Computed values

- zinc-blende aluminum antimonide: DFT-LDA average volume per atom 28.4 Å³ per atom; vs lab value: volume 28.86 Å³/atom (diffraction)
- Zn2STe (R3m, #160): SevenNet-l3i5 (machine-learned potential) formation energy -0.57 eV atom⁻¹
- Hf2CN (R-3m), S substituting for N, 1 in 7: r2SCAN meta-GGA (remark: doubtful) substitution energy 2.38 eV
- LuAu3Al7 (R-3c, #167), lithium on the gold site (LiAu), 1-in-12 replacement: r2SCAN meta-GGA unit-cell parameter a 8.005 angstrom, c-axis length 20.88 angstrom, ⟨d⟩ from the doped site to its 7 NNs 2.570 angstrom, relative change in volume per atom -0.199 %
- CsCNS (Pnma, #62), (100) surface, 4.1 Å thick film: DFT (PBE) surface formation energy 0.07 J/m^2
- TiSi (Cmmm), (010) surface, 4.2 Å film: WC WF 3.64 eV
- HfGe2Si3N8 (C2, #5), neutral silicon vacancy (VSi) (site 1 of 2), 28-atom supercell, elemental reference states: DFT-LDA (remark: doubtful: it includes the strain energy of another functional's geometry) ΔEf 6.33 eV
- Ga2Al3As5, (100)-oriented slab, approx. thickness: 8 Å, orientation: {110} (parent cubic basis): vdW-DF ionization energy 5.26 eV
- RuCuAl4 (P4/mmm): r2SCAN meta-GGA density of electronic states g(E) within roughly 0.4 eV on either side of the Fermi level 0.340 states/eV per atom
- hexagonal sodium bismuthide (P6_3/mmc, #194), (0001) surface, 9.6 Å thick film: PET-OMAD-S (machine-learned potential) surface formation energy 0.25 J/m^2
- Li5GaN2Te (P4/mmm, #123), arsenic on the tellurium site (AsTe), 1-in-4 replacement: PBE+D3 (remark: doubtful: it includes the strain energy of another functional's geometry) substitution energy 1.02 eV
- Rh2O3(II)-type alumina, (100) surface, 14.2 Å thick film: HSE06 hybrid DFT calculated min. direct gap 5.694 eV; vs lab value: bulk Al2O3 (α, R-3c): band gap 8.8 eV (direct)
- RhCo2Ni2 (Immm, #71): MACE-MPA-0 (machine-learned potential) formation energy 0.04 eV atom⁻¹
- Ca3NAs (Pnma, #62), (001) surface, 6.6 Å thick film: HSE06@PBE calculated energy gap 1.13 eV
- GeSi2 (C2/c, #15), (001) surface, 9.7 Å slab, dangling bonds saturated with H: BLYP electron affinity (EA) 3.44 eV
- B20 MnSi (P213), (001) surface, 4.5 Å film: PW91 WF 4.43 eV